DFT results

* cubic perovskite GaLaO3: PBEsol+D3 mean atomic volume 11.7 A^3/atom [experimental value: GaLaO3 (Pnma): volume = 11.74 Å³/atom (diffraction)]
* Ta-Ru compound Ta3Ru (Pm-3n, #223): OFR2 mean atomic volume 16.7 A^3/atom
* Ga5As2Sb3 (I-4m2), +2.4% uniaxial strain along [110]: DFT (PBEsol) mean atomic volume 26.4 A^3/atom
* Ni-Al compound Ni3Al (Cmmm, #65): EAM (force field) mean atomic volume 11.1 A^3/atom
* Ge2H12Al2N2 (P2_1/c, #14): rVV10 mean atomic volume 12.3 A^3/atom
* W-Fe-Ni compound WFe2Ni (P4/mmm, #123), -1.6% biaxial strain in the (001) plane: DFT (PBEsol) mean atomic volume 11.3 A^3/atom
* Hg5CdS2Se4 (P1, #1): PET-MAD-S 1.6 (machine-learned potential) mean atomic volume 28.4 A^3/atom
* Y-Fe-In compound YFeIn5 (P4/mmm, #123): DFT (PBEsol) (remark: not the ground state) mean atomic volume 21.6 A^3/atom
* cadmium mercury oxide (Cd5HgO6) (C2/m, #12), +0.8% biaxial strain in the (001) plane: SevenNet-0 (machine-learned potential) mean atomic volume 14.0 A^3/atom
* Cd6HgTe7 (R3m): DFT (r2SCAN) mean atomic volume 35.3 A^3/atom
* Mn-Au-In compound MnAu3In (P2_1/m, #11): DFT (r2SCAN) mean atomic volume 17.9 A^3/atom
* Ta-Ru-Co compound Ta4Ru3Co (I4/mmm, #139): SevenNet-0 (machine-learned potential) mean atomic volume 15.9 A^3/atom
* nickel gallium phosphide (Ni5GaP) (P4/mmm, #123): HSEsol mean atomic volume 10.9 A^3/atom
* zirconium scandium boride (ZrScB4) (P6/mmm, #191): DFT (PBEsol) mean atomic volume 10.0 A^3/atom
* titanium niobium carbide (Ti3Nb2C4) (C2/m, #12): PET-MAD-S 1.6 (machine-learned potential) mean atomic volume 11.7 A^3/atom
* InAu2SeS2 (Cc, #9): DFT (r2SCAN) mean atomic volume 23.6 A^3/atom